Ti4Si3Ge (Cmmm, #65)
functional: DFT (PBEsol)
mean atomic volume: 14.5 Å^3/atom

Ag8CuNi (Cmmm, #65), -1.5% isotropic strain within the (001) plane
functional: EAM (force field)
strain energy per atom: 2.364 meV per atom
mean biaxial stress (tension positive): -1.621 GPa

W3MoS5Se3 (P3m1), +1.6% uniaxial strain along [11-20]
functional: CHGNet 0.3.0+D3(BJ) (machine-learned potential)
remark: without LO-TO splitting
ω_max(Γ): 393 cm⁻¹

SbSeCl (C2/m)
functional: PET-MAD-S 1.6+D3(BJ) (machine-learned potential)
lowest ω_opt(Γ) (< 0 if imaginary): 40.38 cm⁻¹

ScIrGa2 (Cmcm)
functional: DFT (PBEsol)
elastic-constant Debye temperature T_D: 256.8 K

Li4ZrS4 (I-42m, #121)
functional: PET-OMAD-S+D3(BJ) (machine-learned potential)
lowest ω_opt(Γ) (< 0 if imaginary): 113.1 cm⁻¹

CMo2 (P-3m1), -1.5% biaxial strain in the (10-10) plane
functional: r2SCAN meta-GGA
cell length c: 4.578 Å
volumetric mass density: 9.217 g cm⁻³
average nearest-neighbour interatomic distance: 2.095 Å
shortest Mo–neighbor distance in the first coordination shell: 2.095 Å
longest Mo bond length in the first coordination shell: 2.116 Å
lattice strain Δd/d_0 of the (10-10) planes: 1.095 %
experiment: unstrained CMo2 (CMo2 type, hexagonal, P-3m1): density = 9.06 g/cm³ (x-ray); unstrained CMo2 (CMo2 type, pseudohexagonal, P-3m1): a = 3.002, c = 4.729 Å

CrAlGa3 (R-3m, #166)
functional: SCAN
mean atomic volume: 17.5 Å^3/atom

L21 ScCo2Sn, -1.5% isotropic strain within the (001) plane
functional: LDA (VWN)
DOS within ~0.2 eV of E_F: 0.512 states/eV per atom
⟨v_F⟩: 3.340 10⁵ m/s
spin polarization near E_F: 45.90 %
largest atomic spin magnetic moment: 0.587 μ_B
experiment: unstrained ScCo2Sn (Fm-3m): ordered moment = 0.55 μB (for Co, magnetization at 5 K)

Mo6ZnSi (Pm-3, #200)
functional: DFT (PBEsol)
DOS within ~0.2 eV of E_F: 0.430 states/eV per atom
modulus of rigidity (Hill average): 133.2 GPa
Hill Young's modulus E_H: 340.7 GPa
elastic stiffness constant C11: 480.2 GPa
elastic stiffness constant C12: 144.5 GPa
elastic stiffness constant C44: 114.1 GPa

SrYAu2Zn2 (P-3m1)
functional: BEEF-vdW
DOS within ~0.2 eV of E_F: 0.692 states/eV per atom

Sn2Pb2CGe3 (Pmm2, #25)
functional: DFT-LDA
elastic-constant Debye temperature T_D: 240.3 K